We ran EAM (force field) on intermetallic Pt2AgAu5 in No. 139 (uniaxial strain ∥ [110]: -3%, transverse dimensions constant) (remark: without LO-TO splitting) and found that its ω_max(Γ) is 180 cm⁻¹. When La2RhAuC in P4/mmm is calculated with PET-MAD-S 1.6 (machine-learned potential) (remark: without LO-TO splitting), the ω_max(Γ) is 740 cm⁻¹. We ran HSE06 on α-Al4SiC4 (uniaxial strain ∥ [1-100]: +3%, transverse dimensions constant) (remark: without LO-TO splitting) and found that its ω_max(Γ) is 923 cm⁻¹. We ran r2SCAN on Mn2Fe2HfZrSi4 in C222 (+5.4% shear strain between [010] and [001]) (remark: without LO-TO splitting) and found that its ω_max(Γ) is 514 cm⁻¹. When the scandium aluminum nitride Sc4AlN5 in No. 71 is calculated with PET-OMAD-S (machine-learned potential) (remark: without LO-TO splitting), the ω_max(Γ) is 696 cm⁻¹. When Pb2Sn2S3Se in No. 166 (uniaxial strain ∥ [0001]: -4.5%, transverse dimensions constant) is calculated with MACE-MPA-0 (machine-learned potential) (remark: without LO-TO splitting), the ω_max(Γ) is 238 cm⁻¹. When double perovskite tricalcium tungstate ((100) plane strained biaxially by +2.4%) is calculated with PET-OMat-S (machine-learned potential) (remark: without LO-TO splitting), the ω_max(Γ) is 750 cm⁻¹. Experimentally, unstrained Ca3WO6 (P21/c) has a highest zone-centre phonon of 810 cm⁻¹ (polycrystal, Raman). When TiVS2Se2 in No. 164 is calculated with rVV10 (remark: without LO-TO splitting), the ω_max(Γ) is 373 cm⁻¹. We ran SevenNet-0 (machine-learned potential) on TiN in P-62m (remark: without LO-TO splitting) and found that its ω_max(Γ) is 577 cm⁻¹. When wurtzite ZnO in P63mc (-1% uniaxial strain along [1-100]) is calculated with r2SCAN (remark: without LO-TO splitting), the ω_max(Γ) is 547 cm⁻¹. Experiment gives unstrained ZnO (P63mc) a highest zone-centre phonon of 551.7 cm⁻¹ (single crystal, 10 K, inelastic neutron scattering). When intermetallic BaPt3 in No. 166 is calculated with PET-OMat-S (machine-learned potential) (remark: without LO-TO splitting), the ω_max(Γ) is 157 cm⁻¹. When the tin lead silicide Sn2PbSi in No. 122 is calculated with PBEsol (remark: without LO-TO splitting), the ω_max(Γ) is 319 cm⁻¹. We ran PET-OMat-S (machine-learned potential) on intermetallic Nb5Mo3 in No. 123 (remark: without LO-TO splitting) and found that its ω_max(Γ) is 246 cm⁻¹. When Ta2HfC2Si in No. 107 is calculated with PET-MAD-S 1.6 (machine-learned potential) (remark: without LO-TO splitting), the ω_max(Γ) is 648 cm⁻¹. We ran MACE-MPA-0 (machine-learned potential) on Sn3Ge8Pb in P3m1 (-1.5% biaxial strain in the (11-20) plane) (remark: without LO-TO splitting) and found that its ω_max(Γ) is 236 cm⁻¹. When the zinc thallium tin arsenide ZnTl2SnAs4 in No. 121 is calculated with r2SCAN (remark: without LO-TO splitting), the ω_max(Γ) is 216 cm⁻¹.